Computed values

* CsRbI2 (space group P4/mmm): r2SCAN calculated Eg 4.30 eV
* gallium sesquiselenide (Ga₂Se₃) (space group Imm2), at the lattice parameters of Ga₂S₃: HSE03 calculated Eg 1.65 eV; vs experimental value: unstrained Ga2Se3 (phase not stated): band gap = 2.0 eV
* IrMo₂Pd₅ (space group Amm2): r2SCAN+SOC calculated Eg 0.00 eV
* Ta6O (space group C2/m), -2.4% biaxial strain in the (001) plane: HSE06 calculated Eg 0.00 eV
* EuGe2-type barium silicide, +1.8% shear deformation between [0001] and [11̄00]: HSE06 calculated Eg 0.00 eV; vs experimental value: unstrained BaSi2 (phase not stated): band gap = 1.3 eV (approximate value)
* Au₂BaP₄ (space group Fddd), biaxial ε∥ = +2%, (010) plane: HSE06 calculated Eg 0.68 eV
* orthorhombic silicon(IV) sulfide, +5.4% shear deformation between [100] and [010]: rev-vdW-DF2 calculated Eg 2.50 eV
* Pb₃SbY₄Zr₄ (space group I4mm): HSE12s calculated Eg 0.00 eV
* AlPd (space group Pmmn), at the lattice parameters of NiAl: HSE06 calculated Eg 0.00 eV
* LiMgO₄V (space group Cmcm): HSE06 calculated Eg 5.02 eV; vs experimental value: band gap = 3.43 eV (powder, UV-Vis diffuse reflectance)
* SSeTe₄Zr₃ (space group P3m1), biaxial ε∥ = +2%, (0001) plane: r2SCAN+rVV10 calculated Eg 0.00 eV
* LaZr₃ (space group P6̄m2): HSE06 calculated Eg 0.00 eV
* Ir₃Nb₂Pt₃ (space group Fmmm): HISS calculated Eg 0.00 eV
* In5GaP6 (space group P-4m2): PBEsol calculated Eg 0.65 eV
* GaNbPt (space group F4̄3m), ε = +2% along [001], all other strain components zero: LDA (VWN) calculated Eg 0.37 eV
* AsGeHf (space group P4/nmm): rSCAN calculated Eg 0.00 eV
* WC-type zirconium monosulfide, biaxially strained by +2% in the (101̄0) plane, cell otherwise fixed: PBEsol calculated Eg 0.00 eV; vs experimental value: unstrained ZrS (NaCl type, Fm-3m): band gap = 0 eV (a metal, no gap)
* Al₃Ge₂PdY₃ (space group P6̄2m): HSE06 calculated Eg 0.00 eV
* LiInMn2Sn2 (space group Imma): HSE06 calculated Eg 0.00 eV
* AsCaLi (space group I4/mmm): OFR2 calculated Eg 0.00 eV
* Bi3AlSe6 (space group R3m): HSE06+D3(BJ) calculated Eg 1.07 eV
* Al₄P₃Sb (space group I4̄2m): PBEsol calculated Eg 0.97 eV
* Cd₅HgSe₈Zn₂ (space group P3m1): HSE06 calculated Eg 1.13 eV
* Si2GeSn (space group R3m): HSE06 calculated Eg 0.53 eV